L21 SnPd₂Mn
functional: PBEsol+DMFT
maximum long-time d-shell magnetic moment in the paramagnetic phase: 3.899 μB
largest unscreened (instantaneous) d-shell local moment: 3.985 μB

C₄H₁₂I₄N₂ (P1̄, No. 2), under an applied pressure of 8 GPa
functional: PBEsol
V/N: 10.6 Å³ per atom
experiment: C4H12I4N2 (P-1) at ambient pressure: volume 14.74 Å³/atom (295 K, diffraction)

CoPtFeMn (Imm2, No. 44)
functional: MACE-MPA-0 (machine-learned potential)
V/N: 13.0 Å³ per atom

Co₅Ir (P6̄2m, No. 189)
functional: HSE06
remark: doubtful: it relaxed to a cell whose proportions differ from the given one's by over 8%
V/N: 12.1 Å³ per atom

Co₃FeSi₂ (C2/m, No. 12), under an applied pressure of 2.5 GPa
functional: HSE06
remark: doubtful
near-Fermi-level density of states (DOS, window half-width ≈ 0.2 eV): 0.094 states/eV per atom
spin polarization near the Fermi level: 100 %
largest local magnetic moment (spin contribution): 3.315 μB

AlAgS₂ (P3m1, No. 156), +1.5% [11̄00]/[0001] shear strain
functional: TASK
remark: doubtful
hole effective mass m_h* harmonically averaged over directions: 0.760 m_0

NbCu₃S₄ (P4̄3m, No. 215), cell parameters taken from Cu₃VS₄
functional: PBEsol
calculated direct gap E_g,dir: 2.053 eV

Ca3SbBrCl2 (P4/mmm)
functional: BEEF-vdW
min. optical phonon freq. at Γ (imag. as negative): 43.96 cm⁻¹

NiPt₇ (Fm3̄m, No. 225), -1% axial strain in the [111] direction
functional: r2SCAN
remark: doubtful
V/N: 14.8 Å³ per atom

ordered AlAs₀.₇₅Sb₀.₂₅ (R3m, No. 160)
functional: PET-MAD-S 1.6 (machine-learned potential)
heat of formation: -0.50 eV atom⁻¹

Al₄In₂As₅Sb (P3m1, No. 156), (0001) plane strained biaxially by +1%
functional: r2SCAN
conduction-band effective mass: 0.10 m_0

MgCd3Te4 (I-42m), -1.5% biaxial strain in the (110) plane
functional: r2SCAN
conduction-band effective mass: 0.13 m_0

PbGe3Te4 (R3m), at 2 GPa
functional: PBEsol0
calculated direct gap E_g,dir: 1.606 eV
median optical transition energy: 3.092 eV

VHf₂S₄Te₂ (Cm, No. 8)
functional: r²SCAN+D3(BJ)
near-Fermi-level density of states (DOS, window half-width ≈ 0.2 eV): 0.348 states/eV per atom
spin polarization near the Fermi level: 65.11 %
largest local magnetic moment (spin contribution): 1.554 μB

MoCu3Se4 (P-43m)
functional: PBEsol
remark: without LO-TO splitting
top zone-centre optical mode: 288 cm⁻¹

NpNa₃O₄ (Fmmm, No. 69)
functional: HSE06+SOC
calculated band-gap energy: 2.77 eV

ordered IrNiGe₁.₅Si₀.₅ (Pm, No. 6), (010) plane strained biaxially by -1.5%
functional: r2SCAN
near-Fermi-level density of states (DOS, window half-width ≈ 0.2 eV): 0.243 states/eV per atom
strain energy E_s: 5.383 meV per atom
average in-plane normal stress (+ tensile, − compressive): -3.823 GPa

CoPt6In (P4/mmm), +1% biaxial strain in the (001) plane
functional: PBEsol
remark: not the ground state
net spin moment: 0.41 μ_B/atom

ordered Zn₀.₄Cd₀.₆Se₀.₁S₀.₁Te₀.₈ (P1, No. 1)
functional: sX-LDA
calculated band-gap energy: 1.32 eV

C₂INO (P1̄, No. 2)
functional: r²SCAN+D3(BJ)
conduction-band effective mass: 2.14 m_0

AuAsSe (P21/m), at 4.5 GPa
functional: LDA
remark: doubtful
near-Fermi-level density of states (DOS, window half-width ≈ 0.2 eV): 0.355 states/eV per atom

Pd₄Pt₃Co (C2/m, No. 12), cell parameters taken from CoPt₃Ni₄
functional: HSEsol
net spin moment: 0.59 μ_B/atom

HgTe (P3₂21, No. 154), under uniaxial strain of -3.6% in the [0001] direction, other dimensions fixed
functional: r2SCAN
median optical transition energy: 2.869 eV
strain energy E_s: 5.327 meV per atom
uniaxial stress (tension positive): -1.493 GPa

TaLu₂YO₇ (Cmcm, No. 63), (001) plane strained biaxially by +1.5%
functional: SevenNet-0 (machine-learned potential)
strain energy E_s: 5.026 meV per atom
average in-plane normal stress (+ tensile, − compressive): 4.080 GPa

SnCd₂Pb₂S₅ (I4mm, No. 107), (110) plane strained biaxially by +0.5%
functional: PBEsol
remark: doubtful: the gap is so narrow that the bands may be crossed or inverted
calculated direct gap E_g,dir: 0.579 eV

HgAu₂SiS₃Se (Cm, No. 8)
functional: PBEsol
remark: doubtful
V/N: 22.2 Å³ per atom

ZnIn₂N (Cmcm, No. 63), +3% axial strain in the [100] direction
functional: PBEsol
near-Fermi-level density of states (DOS, window half-width ≈ 0.2 eV): 0.225 states/eV per atom
strain energy E_s: 5.684 meV per atom
uniaxial stress (tension positive): 3.679 GPa

GaRe₂Ta (P4/mmm, No. 123)
functional: SCAN
V/N: 14.9 Å³ per atom

Ga4NAs2P (R3m)
functional: r2SCAN
V/N: 19.2 Å³ per atom

ordered In₀.₅Ga₀.₅S₀.₇₅Te₀.₂₅ (Pm, No. 6)
functional: revPBE0
calculated direct gap E_g,dir: 2.529 eV

In₃Fe (P4₂/mnm, No. 136)
functional: r²SCAN+rVV10
remark: doubtful: a missing or small moment may come from starting with too little spin, or none
V/N: 20.5 Å³ per atom

zircon-type LuVO4 (I41/amd), +0.5% uniaxial strain along [110]
functional: r2SCAN
V/N: 12.9 Å³ per atom
experiment: unstrained LuVO4 (I41/amd): volume 12.80 Å³/atom (298 K, diffraction)